Computed values

La5Ta2O12 in #12 was studied in MACE-MPA-0 (machine-learned potential), where its mean atomic volume equals 16 Å³/atom.
Ta2WMo6 in #12 was studied in PBEsol, where its mean atomic volume equals 16 Å³/atom.
BaMg2Sb2 in P-3m1 was studied in r2SCAN, where its mean atomic volume equals 33 Å³/atom. Experiment gives it a volume of 31.92 Å³/atom (diffraction).
MoPt2SeS4Te in #1 was studied in r2SCAN+rVV10, where its mean atomic volume equals 21 Å³/atom.
Within r2SCAN, Pb2Sn4S3Se3 in P2/m is found to have a mean atomic volume of 27 Å³/atom.
Within r2SCAN, AgSbH5F in I4mm is found to have a mean atomic volume of 14 Å³/atom.
Within PBEsol, Rh4Co6NiRu in #2 is found to have a mean atomic volume of 12 Å³/atom.
Within r2SCAN+D3(BJ)-ATM, CuGa2AsSe2 in #36 is found to have a mean atomic volume of 22 Å³/atom.
TaNb3Mo4 in #10 was studied in SG4, where its mean atomic volume equals 16 Å³/atom.
Within MACE-MPA-0 (machine-learned potential), HfMn2Al4 in #139 is found to have a mean atomic volume of 15 Å³/atom.
CaZn3Ga in #42 was studied in PBEsol, where its mean atomic volume equals 18 Å³/atom.
Within HSE06, Ta4Mn6NiAu in #164 is found to have a mean atomic volume of 13 Å³/atom.
LaTaO4 in I41/a was studied in PBEsol, where its mean atomic volume equals 14 Å³/atom. As measured, LaTaO4 (Cmc21) has a volume of 13.61 Å³/atom (diffraction).
Pt6Al8Si in #148 was studied in MS-B86bl, where its mean atomic volume equals 16 Å³/atom.
Zr2TiV3N8 in #8 was studied in HSE06, where its mean atomic volume equals 10 Å³/atom.
CuAl4 in #166 was studied in r2SCAN, where its mean atomic volume equals 15 Å³/atom.
In2AlNAs2 in #156 was studied in PET-MAD-S 1.6 (machine-learned potential), where its mean atomic volume equals 22 Å³/atom.
Cs4IrO4 in C2/m was studied in PBEsol, where its mean atomic volume equals 24 Å³/atom.
HfCoSi3 in #65 was studied in r2SCAN+rVV10, where its mean atomic volume equals 15 Å³/atom.
Ca3La6BC2Sn3 in #12 was studied in PET-OMAD-S (machine-learned potential), where its mean atomic volume equals 27 Å³/atom.
IrPd3Zn4 in #123 was studied in SOGGA, where its mean atomic volume equals 13 Å³/atom.
Within r2SCAN, RbMgAuTe2 in Cmme is found to have a mean atomic volume of 35 Å³/atom.
Within MACE-MPA-0 (machine-learned potential), CsKPdH2 in #107 is found to have a mean atomic volume of 26 Å³/atom.
BaMgGe in #129 was studied in r2SCAN, where its mean atomic volume equals 29 Å³/atom. Experimentally, it has a volume of 28.42 Å³/atom (diffraction).
Within LDA, Sc2As in P-62m is found to have a mean atomic volume of 19 Å³/atom.
In3GaAlAs3Sb2 in #8 was studied in r2SCAN, where its mean atomic volume equals 29 Å³/atom.
BiNbO4 in I41/a was studied in PBEsol, where its mean atomic volume equals 13 Å³/atom. Experiment gives BiNbO4 (P-1) a volume of 13.55 Å³/atom (diffraction).
Within r2SCAN+D3(BJ), Bi4Se2S in #12 is found to have a mean atomic volume of 30 Å³/atom.
Within r2SCAN, BaZnHgAlGe in #5 is found to have a mean atomic volume of 23 Å³/atom.
Cd2Hg4S3Se3 in #8 was studied in AM05, where its mean atomic volume equals 27 Å³/atom.
Ta6W5Co in #71 was studied in PBEsol, where its mean atomic volume equals 16 Å³/atom.
Within SevenNet-0+D3(BJ) (machine-learned potential), CdZnSiO4 in #10 is found to have a mean atomic volume of 10 Å³/atom.